{"compound": "orthorhombic calcium trisulfide (CaS3)", "space_group": "#41", "method": "DFT-LDA", "volume [Å³ per atom]": 20.4}
{"compound": "trigonal In2AlAsSb2", "space_group": "#156", "system": "(0001) plane strained biaxially by -1%", "method": "r2SCAN+SOC", "volume [Å³ per atom]": 30.5}
{"compound": "monoclinic ordered LaSn0.25Ge0.75", "space_group": "#8", "system": "(010) plane strained biaxially by -3%", "method": "HSE12s", "volume [Å³ per atom]": 27.2}
{"compound": "tetragonal V4IrAu", "space_group": "#123", "method": "r2SCAN meta-GGA", "volume [Å³ per atom]": 14.1}
{"compound": "monoclinic ordered BBr0.5I2.5", "space_group": "#6", "system": "at 8 GPa", "method": "r2SCAN+D3(BJ)", "volume [Å³ per atom]": 26.5}
{"compound": "cubic calcium metagermanate perovskite", "method": "rigid-ion Morse (force field)", "volume [Å³ per atom]": 10.5, "observed": "CaGeO3 (Pnma): volume = 10.32 Å³/atom (diffraction)"}
{"compound": "orthorhombic CaCuC2", "space_group": "#38", "method": "HSE03", "volume [Å³ per atom]": 13.3}
{"compound": "tetragonal SrCuSeF", "space_group": "#129", "method": "r2SCAN meta-GGA", "volume [Å³ per atom]": 18.2, "observed": "volume = 18.25 Å³/atom (diffraction)"}
{"compound": "trigonal AsSeCl", "space_group": "#156", "method": "HSE06+D3", "volume [Å³ per atom]": 24.3}
{"compound": "B1 zirconium carbide", "method": "SG4", "volume [Å³ per atom]": 12.7, "observed": "volume = 12.98 Å³/atom (298 K, diffraction)"}
{"compound": "hexagonal NbAl", "space_group": "#194", "method": "DFT (PBEsol)", "volume [Å³ per atom]": 17.0}
{"compound": "rhombohedral Pb2MgSnTe4", "space_group": "#160", "system": "(11-20) plane strained biaxially by +1%", "method": "HSE06 hybrid DFT", "volume [Å³ per atom]": 32.2}
{"compound": "β-GaSe", "space_group": "P63/mmc", "system": "+0.75% uniaxial strain along [1-100]", "method": "DFT-LDA", "volume [Å³ per atom]": 23.7, "observed": "unstrained GaSe (P63/mmc): volume = 24.13 Å³/atom (diffraction)"}
{"compound": "orthorhombic Ba4Au2CuAgAs4", "space_group": "#44", "method": "DFT (PBEsol)", "volume [Å³ per atom]": 26.0}
{"compound": "tetragonal PbSi5C6", "space_group": "#115", "method": "r2SCAN+D3(BJ)", "volume [Å³ per atom]": 11.3}
{"compound": "ZrNi2In3", "space_group": "P6/mmm", "method": "DFT (PBEsol)", "volume [Å³ per atom]": 18.0}
{"compound": "tetragonal LaRu2SiAs", "space_group": "#107", "method": "HISS+SOC", "volume [Å³ per atom]": 17.8}
{"compound": "monoclinic AgSbTe", "space_group": "#12", "method": "HSE06 hybrid DFT", "volume [Å³ per atom]": 29.8}
{"compound": "orthorhombic Sc2FeRuIn2", "space_group": "#38", "system": "+3.6% strain applied along the [100] axis", "method": "DFT-LDA", "volume [Å³ per atom]": 17.0}
{"compound": "YZrPb", "space_group": "P4/nmm", "method": "r2SCAN meta-GGA", "volume [Å³ per atom]": 26.9}
{"compound": "triclinic LuAlBr5Cl", "space_group": "#1", "method": "PET-OMat-S+D3(BJ) (machine-learned potential)", "volume [Å³ per atom]": 29.1}
{"compound": "hexagonal TiNiP", "space_group": "#187", "method": "DFT-LDA", "volume [Å³ per atom]": 12.5}
{"compound": "orthorhombic Sc3Rh3Fe2CoCd3", "space_group": "#44", "method": "HSE06 hybrid DFT", "remark": "doubtful: it relaxed to a cell whose proportions differ from the given one's by over 8%", "volume [Å³ per atom]": 16.7}
{"compound": "SnSbO2I", "space_group": "I4mm", "method": "r2SCAN meta-GGA", "volume [Å³ per atom]": 21.1}